DFT results

compound, space group, case, theory, remark, result, observed
YCuSe2, No. 14, "(100)-plane biaxial strain: +3%, cell clamped out of plane", PET-OMat-S+D3(BJ) (machine-learned potential), -, "E_strain 19.02 meV atom⁻¹; average in-plane normal stress (+ tensile, − compressive) 4.632 GPa", -
4H-zinc monosulfide, -, -, revPBE, -, calculated bandgap energy 2.22 eV, band gap = 3.85 eV (4H)
1T-vanadium(IV) telluride, -, -, LDA, -, average DOS within approximately ±0.2 eV of the Fermi level 0.821 states/eV per atom; mean magnitude of the group velocity on the Fermi surface 3.090 10⁵ m/s; degree of spin polarisation around E_F 0.28 %; maximum local spin moment 0.208 μB, -
BaY2Ni2O7, I4/mmm, -, PBE+U, -, a-axis length 3.864 angstrom; c lattice constant 19.76 angstrom, -
ordered W0.5Mo0.5Te2, No. 59, uniaxial [001] strain of +0.75%, LDA, doubtful, electron effective mass 0.58 m₀, -
Pb3ZrTi2O9, P4mm, +3% biaxial strain in the (001) plane, GGA-PBEsol, -, calculated minimum direct band gap 1.730 eV, -
Ge2PBr, -, sheet, HSE03, -, calculated bandgap energy 1.52 eV, -
ordered W0.5Mo0.5STe, -, "2D sheet, biaxial strain ε_∥ = +1%", vdW-DF-cx, -, CBM depth below vacuum 4.07 eV, -
ordered Ba0.5Sr0.5TiO3, No. 225, uniaxial [111] strain of -1.5%, PET-OMat-S (machine-learned potential), -, E_strain 2.511 meV atom⁻¹; uniaxial normal stress (compression negative) -4.274 GPa, -
ordered MnGeSe1.5Te0.5, No. 6, uniaxial [100] strain of -2.4%, SCAN, -, net spin moment 1.24 Bohr magnetons per atom, -
ordered In0.5Ga0.5As0.5Sb0.5, No. 160, -2% isotropic strain within the (0001) plane, r²SCAN, -, average DOS within approximately ±0.2 eV of the Fermi level 0.076 states/eV per atom, -
CaF2-type cobalt disilicide, -, 2 GPa, GGA-PBEsol, -, average DOS within approximately ±0.2 eV of the Fermi level 0.339 states/eV per atom; mean magnitude of the group velocity on the Fermi surface 7.513 10⁵ m/s, -
Ni4SiGe3, Pm, at 1.5 GPa, PET-OMAD-S (machine-learned potential), -, volume per atom 12.7 Å³/atom, -
boron monophosphide (BP), No. 187, -, GFN1-xTB (tight binding), -, bulk modulus 76 GPa, "BP (cubic zinc-blende, F-43m): bulk modulus = 179 GPa (single crystal, 300 K, single-crystal synchrotron XRD in diamond anvil cell)"
Pb5SnS4Se2, C2/m, -3% uniaxial strain along [010], r²SCAN, doubtful: the gap is so narrow that the bands may be inverted, electron effective mass 0.15 m₀, -
Mn2OSe, No. 115, -, mBJ, doubtful, electron effective mass 0.78 m₀, -
Li2FeCoP2, No. 115, -, SCAN, -, average DOS within approximately ±0.2 eV of the Fermi level 0.217 states/eV per atom, -
Pb2ZrSnO6, No. 25, +3.6% isotropic strain within the (010) plane, HSE06@PBE, -, calculated minimum direct band gap 3.337 eV, -
YScInN3, No. 107, -1% isotropic strain within the (100) plane, r²SCAN, -, c lattice constant 13.91 angstrom; crystallographic density D_x 6.289 g cm⁻³; mean distance to the closest neighbouring atom 2.254 angstrom; d_min(N–first shell) 2.222 angstrom; maximum first-shell bond length around nitrogen 2.476 angstrom; perpendicular strain ε_⊥ along the (100) normal 0.570 %, -
WSeTe, P-6m2, -, HSE06, -, calculated bandgap energy 1.09 eV, -
Pb4HgS4Se, No. 8, -, GGA-PBEsol, -, volume per atom 26.1 Å³/atom, -
Ru2PS2Br, No. 4, "(001)-plane biaxial strain: +2.25%, cell clamped out of plane", LDA, "doubtful: the average over energy may be far from the value at the Fermi level itself, and can even change the other way", average DOS within approximately ±0.4 eV of the Fermi level 0.234 states/eV per atom, -
Cd3Sn2CuO6, No. 99, -, r²SCAN, doubtful: it includes the strain energy of another functional's geometry, formation energy -0.89 eV per atom, -
LaRu2FeO6, No. 146, -, PET-OMat-S (machine-learned potential), -, softest optical mode frequency at q = 0 (negative if unstable) 81.16 cm-1, -